Formula  Space group  Case  measured  Theory  Result
NiPd2RuGe2  P-4m2  -0.5% biaxial strain in the (001) plane  -  PET-MAD-S 1.6 (machine-learned potential)  volume per atom 14.3 Å³/atom
TiO2(B)  C2/m  +1.2% uniaxial strain along [010]  -  SevenNet-0 (machine-learned potential)  total energy per atom referenced to zero strain 1.078 meV/atom; longitudinal stress in uniaxial tension (+) or compression (−) 2.373 GPa
Ga7As6Sb  I-4m2  -  -  r²SCAN  computed minimum direct band gap 0.651 eV
PtMo  P4/mmm  -  -  EAM (force field)  lowest q = 0 optical phonon frequency ν_opt (minus sign if imaginary) 101.4 cm⁻¹
villiaumite (sodium fluoride)  -  +1% uniaxial strain along [110]  unstrained NaF (Fm-3m): band gap 11.5 eV  GW (G0W0 from PBE)  computed bandgap 10.32 eV
Zr2Nb6C3N5  P3m1  +3% biaxial strain in the (0001) plane  -  PBE  volume per atom 12.1 Å³/atom
NbRuSr2O6  I4/m  -1.5% biaxial strain in the (001) plane, other dimensions held  -  PBE  computed bandgap 0.00 eV
SnCe2SiO8  I-4m2  +1% biaxial strain in the (110) plane  -  PBE0  computed bandgap 3.62 eV
FeZr6TeS  P-6  -  -  LDA  electronic DOS in a window of about ±0.2 eV centered on the Fermi energy 0.881 states/eV per atom
Sn3Si5  P-43m  -2.4% uniaxial strain along [111]  -  MACE-MPA-0 (machine-learned potential)  total energy per atom referenced to zero strain 3.989 meV/atom; longitudinal stress in uniaxial tension (+) or compression (−) -2.076 GPa
Co3Fe2Mn  P4/mmm  -  -  PBE  electronic DOS in a window of about ±0.2 eV centered on the Fermi energy 1.364 states/eV per atom; spin polarization near the Fermi level -20.79 %; largest local spin magnetic moment μ_spin 2.389 μB
PbAl2ZrO6  R32  -  -  HSE06@PBE  computed minimum direct band gap 4.236 eV